First-principles data

Q: What does DFT-r2SCAN give for Y3Cu4Al2 (space group C2/m)?
A: The theoretical density is 5.572 g/cm3, the mean nearest-neighbour (NN) spacing is 2.640 Å, the unit cell dimension a is 10.66 Å, the lattice constant b is 4.273 Å, the c lattice constant is 8.190 Å and the conventional-cell β is 113.3 degrees.

Task: estimate the SCAN result for NbB₄ (space group Immm) (remark: doubtful: it includes the strain energy of another functional's geometry).
Answer: ΔE_f -0.04 eV atom⁻¹

Q: What does DFT-r2SCAN give for Lu3CuSnSe7 (space group P63)?
A: The mean atomic volume is 23.7 Å³/atom.

Q: What does TM give for MoNi₅ (space group P6̄2m)?
A: The DOS near E_F (about ±0.2 eV) is 1.157 states/eV per atom.

Q: What does Stillinger-Weber (force field) give for Cd₂HgSe₃ (space group P3m1)?
A: The elastic stiffness c44 is 24.11 GPa, the Poisson's ratio (Hill) is 0.284, the v_L (polycrystal) is 3.664 km/s, the v_t (polycrystal) is 2.011 km/s and the θ_D^el is 220.2 K.

Task: estimate the DFT-r2SCAN result for Hg2TeS (space group P4/mmm).
Answer: ΔE_f 0.01 eV atom⁻¹

Task: estimate the r2SCAN+rVV10 result for MnZnF₄ (space group P1̄) (remark: not the ground state).
Answer: ΔE_f -2.77 eV atom⁻¹

Q: What does AK13 give for ordered GaTe₀.₆₂₅Se₀.₃₇₅ (space group Pm) (Pm atomic arrangement with 47% mixed pairs) (remark: doubtful: the result may owe much to the strain of another method's geometry)?
A: The calculated bandgap energy is 1.36 eV.

Q: What does PET-OMat-S (machine-learned potential) give for SrP₆ (space group Pm3̄m)?
A: The ΔE_f is 0.44 eV atom⁻¹.

Q: What does DFT-r2SCAN give for Co₂NiIrAl₄ (space group Pmm2) (remark: doubtful)?
A: The frequency of the lowest Γ-point optical mode (negative values denote imaginary frequencies) is 96.45 cm^-1.

Q: What does DFT-HSE06 give for Sr₂CoZnO₂S₂ (space group P3m1)?
A: The lowest photon energy hν with α ≥ 10 μm⁻¹ is 4.327 eV, the reflectivity at 589 nm is 12.37 %, the refractive index at 589 nm is 2.085, the extinction coefficient k at 589 nm is 0.000, the refractive index at 193 nm is 2.463 and the extinction coefficient k at 193 nm is 0.735.

Task: estimate the DFT-PBEsol result for SrCoSn₂Ge (space group I4mm).
Answer: DOS near E_F (about ±0.2 eV) 0.483 states/eV per atom, Voigt–Reuss–Hill shear modulus 33.91 GPa, Hill-averaged Young's modulus 88.07 GPa, elastic stiffness c11 115.5 GPa, elastic stiffness c12 45.92 GPa and elastic stiffness c13 53.52 GPa

Q: What does N12 give for Sc₆AlN₇ (space group I4/mmm) (3 GPa)?
A: The DOS near E_F (about ±0.4 eV) is 0.035 states/eV per atom.

Task: estimate the DFT-PBEsol result for Ti3Pb5 (space group Pmmm).
Answer: mean atomic volume 23.1 Å³/atom

Task: estimate the vdW-DF-C09 result for IrCo₅ (space group P6̄2m) (+3.6% shear deformation between [11̄00] and [0001]).
Answer: calculated bandgap energy 0.00 eV

Task: estimate the DFT (LDA) result for ReWSe₄ (space group P3̄m1).
Answer: calculated bandgap energy 0.00 eV

Q: What does rVV10 give for C₂H₇N₃S₂ (space group P1̄)?
A: The electron effective mass m* is 1.78 m0.

Q: What does DFT-r2SCAN give for Ba₆MgAu (space group I4/mmm)?
A: The DOS near E_F (about ±0.2 eV) is 1.132 states/eV per atom, the Voigt–Reuss–Hill shear modulus is 7.47 GPa, the Hill-averaged Young's modulus is 18.65 GPa, the elastic stiffness c11 is 21.40 GPa, the elastic stiffness c12 is 10.47 GPa and the elastic stiffness c13 is 6.87 GPa.

Q: What does DFT-HSE06 give for Nb6PdPt (space group Pm-3)?
A: The calculated bandgap energy is 0.00 eV.

Q: What does GAM give for BiSb₃Se₆ (space group C2/c) (remark: doubtful: it includes the strain energy of another functional's geometry)?
A: The ΔE_f is 0.20 eV atom⁻¹.

Task: estimate the DFT-PBEsol result for Cu₄Al₂InBS₈ (space group C2) (+1% biaxial strain in (001), no Poisson relaxation).
Answer: harmonic average of the effective mass of holes over crystal directions 0.731 m0, energy difference ΔE with respect to the unstrained lattice 2.066 meV atom⁻¹ and direction-averaged in-plane stress σ_ip (positive for tension) 2.042 GPa

Q: What does DFT-PBEsol give for Pd₂Ge (space group P6₃/mmc)?
A: The mean atomic volume is 14.6 Å³/atom.

Task: estimate the HLE17 result for Mg₂AsN₃ (space group Cmc2₁) (+2.25% shear deformation between [100] and [001]).
Answer: calculated smallest direct gap 3.360 eV

Task: estimate the DFT-HSE06 result for Cs₂YbBrCl₃ (space group Cmme).
Answer: configurational energy (Immm ordering taken as zero) -2.079 meV atom⁻¹

Task: estimate the DFT-r2SCAN result for Al₂B₆N₅P₃ (space group P3m1).
Answer: lowest photon energy hν with α ≥ 10 μm⁻¹ 3.743 eV, reflectivity at 589 nm 21.29 %, refractive index at 589 nm 2.713, extinction coefficient k at 589 nm 0.021, refractive index at 193 nm 3.068 and extinction coefficient k at 193 nm 1.351

Task: estimate the WC result for TiWRu₃Al₃ (space group Pmm2).
Answer: DOS near E_F (about ±0.2 eV) 0.748 states/eV per atom

Q: What does r2SCAN+rVV10 give for HgSnSeTe (space group R3m)?
A: The DOS near E_F (about ±0.2 eV) is 0.397 states/eV per atom and the average electron speed at the Fermi level is 7.662 10⁵ m/s.

Task: estimate the rSCAN result for α-Li₃Sb (biaxial ε_∥ = +2.4%, (0001) plane).
Answer: energy difference ΔE with respect to the unstrained lattice 5.562 meV atom⁻¹ and direction-averaged in-plane stress σ_ip (positive for tension) 1.906 GPa

Task: estimate the SevenNet-0+D3(BJ) (machine-learned potential) result for BeCdGeO4 (space group I-4).
Answer: frequency of the lowest Γ-point optical mode (negative values denote imaginary frequencies) 108.4 cm^-1

Q: What does DFT-HSE06 give for Au3InSnBi (space group R3) (remark: doubtful: it includes the strain energy of another functional's geometry)?
A: The ΔE_f is -0.04 eV atom⁻¹.

Q: What does DFT (LDA) give for MgCN₂ (space group R3̄m) (-1.5% biaxial strain in (112̄0), no Poisson relaxation)?
A: The harmonic average of the effective mass of holes over crystal directions is 1.130 m0, the energy difference ΔE with respect to the unstrained lattice is 5.377 meV atom⁻¹ and the direction-averaged in-plane stress σ_ip (positive for tension) is -5.692 GPa.

Q: What does DFT-r2SCAN give for ZnSiO₃ (space group Pnma)?
A: The mean atomic volume is 8.3 Å³/atom.
As measured, ZnSiO3 (C2/c) has a volume of 11.05 Å³/atom (diffraction).